K3 Sb1 Te3 in R3m, rhombohedral by GGA-PBEsol => lowest q = 0 optical phonon frequency ν_opt (minus sign if imaginary) 39.17 cm^-1
ordered YCoSi₀.₇₅Ge₀.₂₅ in I4mm, tetragonal by PET-OMat-S (machine-learned potential) => isotropic aggregate V_S 3.037 km/s, Debye temperature from elastic constants 385.6 K
Cd1 Cu2 S2 Si1 Te2 in C2, monoclinic, +2% uniaxial strain along [001] by r2SCAN+D3(BJ)-ATM => theoretical VBM–CBM gap 0.98 eV
CdO in Fm-3m, -0.8% uniaxial strain along [001] by r²SCAN (remark: without LO-TO splitting) => ω_max(Γ) 286 cm^-1 [lab value: unstrained CdO (rocksalt, Fm-3m): highest zone-centre phonon 262 cm⁻¹ (infrared measurements)]
Hg1 S3 Se3 Zn5 in P3m1, trigonal by GGA-PBEsol (remark: doubtful) => relative permittivity ε_r (electronic contribution, averaged over directions) 7.537, isotropically averaged refractive index n(λ → ∞) 2.745
Ni3AgAu2In6 in R-3, +4.5% biaxial strain in the (0001) plane by r2SCAN+SOC => N(E) within ~0.4 eV of E_F 0.474 states/eV per atom, total energy per atom referenced to zero strain 35.14 meV per atom, half-trace of the in-plane stress tensor (compression negative) 5.821 GPa
LaCu2InO4 in P-3m1, -1.5% biaxial strain in the (0001) plane by HISS+SOC => theoretical minimum direct energy gap 3.481 eV, total energy per atom referenced to zero strain 4.194 meV per atom, half-trace of the in-plane stress tensor (compression negative) -2.864 GPa
F6 Na2 Ti1 in P3̄1m, trigonal by GGA-PBEsol => Voigt–Reuss–Hill shear modulus 24.31 GPa, E_VRH 61.63 GPa, elastic constant C11 69.77 GPa, elastic constant C12 25.50 GPa, elastic constant C13 33.08 GPa, elastic constant C33 76.99 GPa